DFT results

[r²SCAN] Al5O8 (P6_3mc, hexagonal) (remark: with most of the surface rearranged): elongation of the equilibrium crystal habit = 1, particle flatness (Wulff model) = 1.05, Wulff area fraction of the main facet family = 45 %, area-averaged γ of the equilibrium crystal shape (ECS) = 1.24 J/m², formation energy E_f of 5 nm NPs = -2.983 eV atom⁻¹, Wulff shape sphericity Ψ = 0.96
[HSE06] Zn11PbTe8Se4 (P1, triclinic): calculated E_g^dir = 2.19 eV
[r²SCAN+rVV10] RbZn4As3 (P4/mmm): average volume per atom = 21.9 Å^3/atom [observed: volume 22.52 Å³/atom (200 K, diffraction)]
[r²SCAN+rVV10] BeTe (P6_3mc, hexagonal): average volume per atom = 22.5 Å^3/atom